formula, symmetry, system, functional, remark, result, lab value
Al4TeSe2S, P3m1, +2.25% shear strain between [1-100] and [0001], PBE+D3(BJ), -, mean NN distance 2.471 Å; shortest bond length from Se to its first coordination sphere 2.463 Å; maximum distance from Se to its first-shell neighbors 2.465 Å, -
ideal beta-cristobalite GeO2, Fd-3m, -, HSE, -, calculated lowest direct bandgap 4.600 eV, "GeO2 (rutile, P42/mnm): band gap 4.68 eV (10 K, optical absorption)"
Ba2CoNbO6, P4/mmm, -, GGA-PBE, -, magnetic moment 0.30 Bohr magnetons per atom, -
ordered Ge0.75Si0.25O2, Cmmm, +0.5% biaxial strain in the (100) plane, r²SCAN, -, electron effective mass m* 0.30 m0, -
LiAlCo4Se8, F-43m, -, LDA, -, ΔE_f -0.42 eV per atom, -
MnN, P63mc, +1% biaxial strain in the (0001) plane, r²SCAN, -, magnetic moment 1.09 Bohr magnetons per atom, -
51R-SiC, R3m, +3% biaxial strain in the (0001) plane, PET-OMat-S (machine-learned potential), -, cell volume per atom 11.1 A^3/atom, "unstrained SiC (51-layer polytype, R3m): volume 10.34 Å³/atom (diffraction)"
GaSe, -, free-standing 2D crystal, LDA, -, orientationally averaged effective hole mass (harmonic average) 2.957 m0, -
MgMnF4, Cmmm, "+3% uniaxial strain along [010], other dimensions held", GGA-PBE, -, magnetic moment 0.83 Bohr magnetons per atom, -
BiI, P6_3/mmc, -, LDA (VWN), doubtful: it includes the strain energy of another functional's geometry, energy per atom referenced to the C2/m structure 686.4 meV per atom, -
HoNiPb, Pnma, -, GGA-PBE, -, cell volume per atom 21.1 A^3/atom, -
InGaPBi, P3m1, -, GGA-PBE, doubtful, mean density of states in a window of roughly ±0.2 eV centred on E_F 0.284 states/eV per atom, -
NiCoO2, R-3m, +1.5% biaxial strain in the (0001) plane, MACE-MPA-0 (machine-learned potential), -, cell volume per atom 10.7 A^3/atom, -
LiMg2, P6_3/mmc, -1% uniaxial strain along [0001], PET-OMat-S (machine-learned potential), -, E_strain 0.351 meV per atom; tension-positive uniaxial stress -0.556 GPa, -
Bi3Se4, R-3m, +0.8% uniaxial strain along [1-100], r²SCAN+rVV10, -, mean density of states in a window of roughly ±0.2 eV centred on E_F 0.367 states/eV per atom; tension-positive uniaxial stress -0.059 GPa, -
CdZrTa2O8, Cm, -, HSE06@PBE, -, calculated lowest direct bandgap 5.031 eV, -